First-principles data

* ZnMgSSe (R3m, #160), -1% biaxial strain in the (10-10) plane: CHGNet 0.3.0+D3(BJ) (machine-learned potential) E(ε) − E(0) 0.645 meV per atom, direction-averaged in-plane stress σ_ip (positive for tension) -0.466 GPa
* CdPb4S3Se2 (I4/mmm, #139), +2.4% uniaxial strain along [001], other dimensions held: GW (G0W0@r²SCAN) theoretical energy gap 0.94 eV
* Pt3RuZr2Si4 (P-4m2, #115), at 15 GPa: PET-OMat-S (machine-learned potential) average volume per atom 15.1 Å3/atom
* antimony (Fm-3m, #225): WC density of states within about 0.2 eV of the Fermi energy 0.717 states/eV per atom, Fermi velocity averaged over the Fermi surface 13.50 10⁵ m/s
* Zr3Ca4O10 (I4/mmm, #139), on the lattice of Sr4Zr3O10: PBEsol median optical transition energy E_med 7.014 eV
* orthorhombic silver aluminate: PBEsol+D3(BJ) (remark: doubtful: it includes the strain energy of another functional's geometry) formation energy from the elements -1.82 eV per atom
* Y2OS2 (P2_1/c, #14): r²SCAN formation energy from the elements -2.99 eV per atom
* CoIr2W (Cmcm, #63): SG4 density of states within about 0.2 eV of the Fermi energy 0.829 states/eV per atom
* Mn5Te4 (I4/m, #87): r²SCAN (remark: doubtful: it includes the strain energy of another functional's geometry) formation energy from the elements -0.02 eV per atom
* Cd2SiGeO6 (R-3), R-3 order with 100% unlike pairs: r²SCAN formation energy from the elements -1.94 eV per atom
* HgFeC4N4S4 (I-4): LAK (remark: doubtful: it includes the strain energy of another functional's geometry) formation energy from the elements 0.06 eV per atom
* UCs2I6 (P-3m1, #164): M06-SX theoretical energy gap 3.16 eV
* C5H6N2O5 (P-1): PET-OMAD-S+D3(BJ) (machine-learned potential) average volume per atom 9.1 Å3/atom; vs experimental value: volume 9.51 Å³/atom (298 K, diffraction)
* CsMnF6 (R-3m): LDA+U net magnetic moment μ 0.25 μB/atom
* NbTaCs6Po8 (P-43m, #215): HLE17 theoretical energy gap 1.41 eV
* Ba2In2O5 (P21/c): HSE06 theoretical minimum vertical band gap 3.505 eV, median optical transition energy E_med 9.437 eV; vs experimental value: Ba2In2O5 (Ima2): optical gap 2.94 eV (at an unstated temperature, by diffuse reflectance spectroscopy, on a polycrystal)
* AlCoSc2Ge (C2/m, #12): HSE06 theoretical energy gap 0.00 eV
* GeSi5C6 (P-4m2, #115): r²SCAN polycrystalline shear modulus in the Voigt-Reuss-Hill approximation 196.1 GPa, VRH-averaged elastic modulus E 454.0 GPa, elastic tensor component C11 518.5 GPa, elastic tensor component C12 14.68 GPa, elastic tensor component C13 130.9 GPa
* Ni2RuMgC (P4/mmm, #123): RPA@r²SCAN formation energy from the elements -0.10 eV per atom
* C6H6N2O2Te (P-1), -1% biaxial strain in the (001) plane: r²SCAN+D3(BJ) average volume per atom 11.3 Å3/atom
* Zn2La2SiGe (P-6m2, #187): PET-OMat-S (machine-learned potential) average volume per atom 23.0 Å3/atom
* Al8PdIrFe6 (I4/mmm, #139): TPSS density of states within about 0.4 eV of the Fermi energy 0.785 states/eV per atom, spin polarization near E_F -52.20 %, largest on-site spin moment 0.844 Bohr magnetons
* lead borophosphate (P3_121, #152), at 1.5 GPa: HSE06 average volume per atom 11.8 Å3/atom; vs experimental value: PbBPO5 (P3121) at ambient pressure: volume 11.55 Å³/atom (diffraction)
* rhombohedral UGd6O12: PBEsol+U+D3(BJ)-ATM (remark: doubtful) m_h* (harmonic average over directions) 1.967 m₀
* NiPt5Fe4 (P4/mmm, #123), at 6 GPa: optPBE-vdW density of states within about 0.2 eV of the Fermi energy 0.903 states/eV per atom, spin polarization near E_F -32.40 %, largest on-site spin moment 2.850 Bohr magnetons
* PtPdSi2 (Pmc2_1, #26): PBEsol formation energy from the elements -0.68 eV per atom
* NiWO4 (P2/c), +3% uniaxial strain along [010]: HSE06 largest on-site spin moment 1.745 Bohr magnetons, E(ε) − E(0) 5.079 meV per atom, longitudinal stress in uniaxial tension (+) or compression (−) 5.239 GPa; vs experimental value: unstrained NiWO4 (P2/c): ordered moment 2.25 μB (single crystal, for Ni, single-crystal neutron diffraction)
* C18H14N2S4 (P21/c), +1% biaxial strain in the (100) plane: PET-OMAD-S+D3(BJ) (machine-learned potential) average volume per atom 10.7 Å3/atom; vs experimental value: unstrained C18H14N2S4 (P21/c): volume 11.28 Å³/atom (295 K, diffraction)
* NiIrMo (P2_1/m, #11), -1.5% biaxial strain in the (001) plane: SevenNet-l3i5 (machine-learned potential) (remark: doubtful: it relaxed to a cell whose proportions differ from the given one's by over 8%) E(ε) − E(0) 2.548 meV per atom, direction-averaged in-plane stress σ_ip (positive for tension) -2.037 GPa
* alpha-molybdenum diboride (P6/mmm, #191): LDA density of states within about 0.2 eV of the Fermi energy 0.471 states/eV per atom, Fermi velocity averaged over the Fermi surface 6.688 10⁵ m/s
* montroydite (mercuric oxide): r²SCAN+D3(BJ) length of lattice vector a 6.687 Å, cell length b 5.492 Å, cell length c 3.534 Å, mass per unit volume 11.09 g/cc, nearest-neighbor distance averaged over all atoms 2.057 Å, shortest bond length from O to its first coordination sphere 2.057 Å; vs experimental value: a = 6.612, b = 5.52, c = 3.521 Å (on the paper's own axes), density 11.193 g/cm³ (montroydite, from X-ray cell)
* Al7AsSb6 (I-4m2, #119): r²SCAN formation energy from the elements -0.29 eV per atom